Simulation summary

Task: estimate the r2SCAN meta-GGA result for Zr₂Co [I4/mcm].
Answer: bulk elastic modulus 108 GPa
Experiment gives Zr2Co (I4/mcm) a bulk modulus of 100 GPa (tetragonal CuAl2-type, 303 K, high-pressure synchrotron XRD).

Task: estimate the r2SCAN+rVV10 result for L10 AgSbTe₂.
Answer: bulk elastic modulus 60 GPa
Measurements on AgSbTe2 (Fm-3m) find a bulk modulus of 45 GPa.

Task: estimate the r2SCAN+rVV10 result for Tl₅Cd₂Te₅ [C2/m].
Answer: bulk elastic modulus 27 GPa

Q: What does r2SCAN meta-GGA give for Ca₃Ag₆In₅ [Immm]?
A: The bulk elastic modulus is 60 GPa.

Q: What does r2SCAN meta-GGA give for SrBON [P21/c]?
A: The bulk elastic modulus is 85 GPa.

Q: What does r2SCAN meta-GGA give for CuAl2-type FeSn₂?
A: The bulk elastic modulus is 82 GPa.

Q: What does r2SCAN meta-GGA give for Sm₃(BO₃)S₃ [P-1]?
A: The bulk elastic modulus is 99 GPa.

Task: estimate the r2SCAN meta-GGA result for LaRh₂Ge₂ [I4/mmm].
Answer: bulk elastic modulus 125 GPa

Task: estimate the r2SCAN+rVV10 result for Sb₁₆Se₃ [R-3m].
Answer: bulk elastic modulus 41 GPa

Task: estimate the r2SCAN meta-GGA result for Na3BiO4 [P2/c].
Answer: bulk elastic modulus 69 GPa

Task: estimate the r2SCAN+rVV10 result for Ni₂BiTe [P-6m2].
Answer: bulk elastic modulus 111 GPa

Task: estimate the r2SCAN meta-GGA result for La₂Co₂Br [P-6m2].
Answer: bulk elastic modulus 53 GPa